Simulation summary

Ir₂S₃ (iridium(III) sulfide) (Pbcn, No. 60); r²SCANh; volume 15.7 Å³ per atom
Ba3NiSb2O9 (P63mc); r²SCAN+rVV10, corrected for spin-orbit coupling; formation energy -2.33 eV per atom
BiTeI (bismuth telluroiodide) (P3m1, No. 156); r²SCAN+D4 (remark: the highest of several in any direction); LO phonon at Γ 155 cm⁻¹
AlV4S8 (F-43m); vdW-DF2; lattice constant a 9.970 Å; vs measured: a = 9.656 Å (X-ray powder diffraction)
wulfenite (lead molybdate); PBE+U; volume 15.6 Å³ per atom; vs measured: volume = 14.90 Å³/atom (diffraction)
tetragonal triuranium silicide; vdW-DF-cx; formation energy -0.24 eV per atom; vs measured: formation enthalpy = -22 kcal/mol (298 K)
rutile ZnF2 (P42/mnm); PBE0; highest phonon at Γ with LO-TO splitting 513 cm⁻¹
Rb2CuVS4 (Fddd); r²SCANh; theoretical least direct gap 2.44 eV